yttrium scandium sulfide (YScS$_{3}$) in #62; r2SCAN+rVV10; mean voltage with Li down to 0.05 V 0.51 V; capacity for Li down to 0.05 V 466 mAh/g; change of volume with Li down to 0.05 V 50 %
CrOF in #31; PBE; largest atomic moment 2.21 μB; magnetisation 0.00 T; lead of parallel spins over the best other order -25 meV per magnetic atom
scandium iron silicide (ScFe$_{2}$Si$_{2}$) in #139; r²SCAN; volume 14.4 Å³/atom [observed: ScFe2Si2 (Pbcm): volume = 13.44 Å³/atom (diffraction)]
cobalt osmium oxide (CoOsO$_{4}$) in #216; PBE; largest atomic moment 1.72 μB; magnetisation 0.08 T; size of the spin polarisation at Fermi level 100 %; lead of parallel spins over the best other order 29 meV per magnetic atom
tungsten beryllium carbide (W$_{2}$Be$_{10}$C$_{7}$) in #166; r2SCAN+rVV10; density 6.41 g/cm³; cohesive energy 6.01 eV/atom; states at Fermi level 0.042 per eV per atom
RbSbO$_{2}$F$_{2}$ in #127; HSE06; theoretical band gap 4.01 eV
cesium palladium bromide (Cs$_{2}$PdBr$_{4}$) in #139; r²SCAN; formation energy -1.39 eV/atom
AlP$_{3}$O$_{9}$ in #15; r²SCAN; density 2.87 g/cm³; energy above competing phases 13 meV/atom; cohesive energy 5.57 eV/atom [observed: AlP3O9 (tetragonal): density = 2.78 g/cm³]